Simulation summary

Ca2CuFeO4 in P4/mmm by rigid-ion Morse (force field) (remark: doubtful: it relaxed to a cell whose proportions differ from the given one's by over 8%) -> V/N 11.2 Å³/atom
Ba2NiMoS6 in Fm-3m by DFT (PBEsol) -> V/N 20.6 Å³/atom
HfTaNb2C4 in P-6m2, -1.5% axial strain in the [0001] direction by DFT (PBE) -> V/N 13.4 Å³/atom
rock-salt tin selenide in Fm-3m by r2SCAN meta-GGA -> V/N 27.2 Å³/atom [lab value: volume 27.27 Å³/atom (diffraction)]